Formula, Symmetry, Case, measured, Method, Remark, Result
corundum V2O3, -, -2% (10-10) biaxial strain, -, r2SCAN, doubtful, energy relative to the unstrained structure 2.876 meV per atom; mean in-plane stress σ∥ (positive = tensile) -4.095 GPa
AlGaBaSe4, "P4/nbm, no. 125", -, -, PBEsol, -, bulk modulus B0 30 GPa
Zn5S2Se3, I-4m2, -, -, r2SCAN, -, length of lattice vector a 3.930 angstrom; lattice constant c 27.75 angstrom; D_calc 4.867 g cm⁻³; average nearest-neighbor distance ⟨dNN⟩ 2.389 angstrom
NiFe5, "P4/mmm, no. 123", +1.5% [001] uniaxial strain, -, HSE06, not the ground state, net magnetic moment μ 2.6 μB per atom
Mn2AlSi, P4/mmm, -, -, PBEsol, -, elastic stiffness constant C12 157.8 GPa; elastic stiffness constant C13 178.2 GPa; elastic stiffness constant C33 238.7 GPa; elastic stiffness constant C44 120.0 GPa; maximum local spin moment 1.255 μ_B; VRH Poisson's ratio 0.324
Pt5Mn, "Cmmm, no. 65", -, -, PET-OMat-S (machine-learned potential), -, E_form -0.3 eV per atom
Pt3V, "Pm-3m, no. 221", -1% [111] uniaxial strain, -, r2SCAN, without LO-TO splitting, highest optical phonon frequency at Γ 196 1/cm
SnPb2S2Te, "P-3m1, no. 164", +2.4% [0001] uniaxial strain, -, PBEsol, -, average volume per atom 27 Å3/atom
GaAg2SrS4, "I-42m, no. 121", -, -, r2SCAN, -, average volume per atom 22 Å3/atom
MoCo, "Pm-3m, no. 221", -, -, PBEsol, not the ground state, net magnetic moment μ 0.9 μB per atom
SnZnAg2, "Cmmm, no. 65", -, -, LDA, -, mean density of states in a window of roughly ±0.2 eV centred on EF 0.319 states/eV per atom
Pb3BaTe4, "Cmmm, no. 65", -, -, HSE06, -, calculated direct band gap 1.539 eV
Mo5Al, "Cmmm, no. 65", -, -, PBEsol, -, Debye temperature ΘD from the average sound velocity 434.1 K
SnSiC, "P-3m1, no. 164", -3% [1-100] uniaxial strain, -, PBEsol, without LO-TO splitting, highest optical phonon frequency at Γ 833 1/cm
NaLuSSe, "R-3m, no. 166", -, -, PET-OMAD-S (machine-learned potential), without LO-TO splitting, highest optical phonon frequency at Γ 247 1/cm
AgRbS, "P63/mmc, no. 194", -, -, GAM, doubtful, εs 13
Co3RuSc2, "R-3m, no. 166", -, -, HISS, -, net magnetic moment μ 0.9 μB per atom
δ-WN, "P-6m2, no. 187", -, -, HISS, -, minimum optical phonon frequency ω_min at the Γ point (imaginary modes negative) 508.7 1/cm
AgPdSr2, "R3m, no. 160", -, -, r2SCAN, -, average volume per atom 35 Å3/atom
LiYPtPb, F-43m, -, -, r2SCAN, -, D_calc 10.54 g cm⁻³; average nearest-neighbor distance ⟨dNN⟩ 2.943 angstrom; length of lattice vector a 6.796 angstrom; avg. NN distance at the Pb site (8 neighbors) 2.943 angstrom
MgBeZn2Te4, R3m, -0.8% biaxial strain in the (10-10) plane, -, HSE06, without LO-TO splitting, highest optical phonon frequency at Γ 481 1/cm
NbLaBa2O6, "I4/m, no. 87", "+1.6% strain along the [100] axis, no transverse cell relaxation", -, LDA, -, calculated energy gap 3.1 eV
SnZnCu2SeTe3, "Cm, no. 8", "+3% biaxial strain parallel to (001), zero out-of-plane strain", -, PET-OMat-S (machine-learned potential), -, energy relative to the unstrained structure 15.35 meV per atom; mean in-plane stress σ∥ (positive = tensile) 2.728 GPa
W3MoRu2, Cmmm, on the lattice of Nb3MoRu2, -, optB88-vdW, -, mean density of states in a window of roughly ±0.2 eV centred on EF 0.978 states/eV per atom
GdSbO4, P2/c, -, -, r2SCAN, -, E_form -2.5 eV per atom
BaCO3, R3m, -1% biaxial strain in the (0001) plane, unstrained BaCO3 (Pnma): volume = 15.22 Å³/atom (diffraction), rev-vdW-DF2, -, average volume per atom 15 Å3/atom
NaCl-type SnSe, -, +2.4% [110] uniaxial strain, unstrained SnSe (Fm-3m): volume = 27.27 Å³/atom (diffraction), r2SCAN, -, average volume per atom 27 Å3/atom
InNi2AgSb, "P3m1, no. 156", -, -, r2SCAN, -, E_form -0.1 eV per atom
LaBr2I, "Cmcm, no. 63", -, -, evGW0@r²SCAN, -, calculated energy gap 5.0 eV
Cu3Au, "R-3m, no. 166", -, Cu3Au (Pm-3m): volume = 13.08 Å³/atom (diffraction), r²SCAN+D4, -, average volume per atom 13 Å3/atom
Al3Ga4N7, "R3m, no. 160", -, -, PBEsol, -, elastic stiffness constant C13 85.97 GPa; elastic stiffness constant C33 410.5 GPa; elastic stiffness constant C44 95.64 GPa; VRH Poisson's ratio 0.260; empirical-model Hv 16.70 GPa; polycrystalline longitudinal sound velocity 8.314 km/s
SnPd2La2, "Immm, no. 71", -, -, PBEsol, without LO-TO splitting, highest optical phonon frequency at Γ 161 1/cm